1. Sc$_2$HfIr$_2$ [P-3m1]: DFT-LDA volume 18.8 Å³ per atom
2. BaCdCuAs$_2$ [I-4m2]: OFR2 volume 22.8 Å³ per atom
3. YZrCd$_2$ [P4/mmm]: vdW-DF volume 24.6 Å³ per atom
4. dinickel silicide (Ni$_2$Si) [Pmmn]: DFT (PBEsol) volume 10.7 Å³ per atom [experiment: Ni2Si (P63/mmc): volume = 10.22 Å³/atom (diffraction)]
5. ordered Si$_{0.5}$Ge$_{0.375}$Sn$_{0.125}$ [Pm]: HISS+SOC volume 22.4 Å³ per atom
6. Ta$_2$VAlN$_2$ [P4/nmm]: HSE03 volume 11.8 Å³ per atom
7. Sc$_2$SbSe [P4/mmm]: MS-B86bl volume 23.3 Å³ per atom
8. K$_2$PdS$_2$ [Immm]: r2SCAN meta-GGA volume 24.2 Å³ per atom
9. PbGeAs$_2$ [I-42d]: DFT-LDA volume 25.0 Å³ per atom
10. IrNi [P4/mmm]: DFT (PBEsol) volume 12.3 Å³ per atom
11. MgZrIrAl [F-43m]: HSE06 hybrid DFT volume 16.4 Å³ per atom
12. TiO$_3$ [R-3m]: r2SCAN meta-GGA volume 14.1 Å³ per atom
13. Pb$_3$Sn$_2$S$_2$Se$_3$ [R3m], -1.5% biaxial strain in the (11-20) plane: DFT (PBEsol) volume 26.0 Å³ per atom
14. ScZn3GaO6 [R3m]: DFT-LDA volume 11.1 Å³ per atom
15. Zr2Zn2GaGe [P-6m2]: HSEsol volume 16.6 Å³ per atom
16. YSc2AlN4 [R-3m]: DFT (PBEsol) volume 11.2 Å³ per atom
17. NbCo$_3$S$_4$ [P-43m]: DFT (PBEsol) (remark: not the ground state; doubtful: the run may have ended in a false, metastable or unconverged electronic or spin state) volume 17.9 Å³ per atom
18. ScAuGaAl$_4$ [P4/mmm]: DFT-LDA volume 17.0 Å³ per atom
19. Fe$_4$Ni$_5$ [I4/mmm]: HSE06 hybrid DFT (remark: doubtful: it relaxed to a cell whose proportions differ from the given one's by over 8%) volume 11.7 Å³ per atom
20. ordered MgS$_{0.2}$Te$_{0.8}$ [I-4m2]: r2SCAN meta-GGA volume 31.2 Å³ per atom
21. CaCuTeF [P4/nmm], +1.5% biaxial strain in the (001) plane: DFT (PBEsol) volume 18.5 Å³ per atom
22. ordered K0.5Rb1.5PdH2 [Amm2, No. 38], uniaxial [010] strain of -0.8%: MACE-MPA-0 (machine-learned potential) volume 23.3 Å³ per atom
23. hafnium orthosilicate (HfSiO$_4$) [I4$_1$/amd], +2% biaxial strain in the (100) plane: r2SCAN meta-GGA volume 11.1 Å³ per atom [experiment: unstrained HfSiO4 (I41/amd): volume = 10.73 Å³/atom (diffraction)]
24. Sn$_2$Ge$_2$S$_3$Se [Cm], +1% biaxial strain in the (001) plane: DFT-LDA volume 22.2 Å³ per atom